First-principles data

- trigonal VMoC (space group P3m1), under biaxial strain of +1% in the (11-20) plane: SevenNet-l3i5 (machine-learned potential) V/N 12.0 Å3/atom
- trigonal Al<sub>4</sub>ZrC<sub>4</sub> (space group P-3m1), uniaxial strain ∥ [1-100]: +1%: PET-MAD-S 1.6 (machine-learned potential) V/N 11.9 Å3/atom
- hexagonal-diamond Ge (space group P6<sub>3</sub>/mmc): AM05 V/N 23.2 Å3/atom; vs measured: Ge (Fd-3m): volume = 22.63 Å³/atom (diffraction)
- fcc Tl: PBE V/N 31.1 Å3/atom; vs measured: Tl (P63/mmc): volume = 28.57 Å³/atom (297 K, diffraction)
- orthorhombic CsCaBr<sub>2</sub>I (space group Pmma): MACE-MPA-0 (machine-learned potential) V/N 41.6 Å3/atom
- tetragonal Rb<sub>2</sub>Sn<sub>2</sub>H<sub>5</sub>Br (space group P4/mmm): PET-OMAD-S (machine-learned potential) V/N 20.7 Å3/atom
- tetragonal La<sub>2</sub>Sb (space group I4/mmm): PET-OMAD-S (machine-learned potential) V/N 31.7 Å3/atom; vs measured: volume = 32.32 Å³/atom (diffraction)
- orthorhombic MgFeF<sub>4</sub> (space group Cmmm), uniaxial strain ∥ [001]: -1.5%: PET-OMat-S (machine-learned potential) V/N 12.0 Å3/atom
- rhombohedral Pb<sub>2</sub>ZrSnO<sub>6</sub> (space group R3m): r2SCAN V/N 14.2 Å3/atom
- Ta2O5 (space group Cmmm), +1% biaxial strain in the (100) plane: RPBE V/N 14.4 Å3/atom; vs measured: unstrained Ta2O5 (Pmmm): volume = 12.73 Å³/atom (diffraction)
- MoSi2-type CuZr<sub>2</sub>: EAM (force field) (remark: doubtful: it relaxed to a cell whose proportions differ from the given one's by over 8%) V/N 18.4 Å3/atom; vs measured: volume = 19.33 Å³/atom (diffraction)
- hexagonal Tl<sub>3</sub>I<sub>2</sub>Br (space group P-6m2): MS2 V/N 40.5 Å3/atom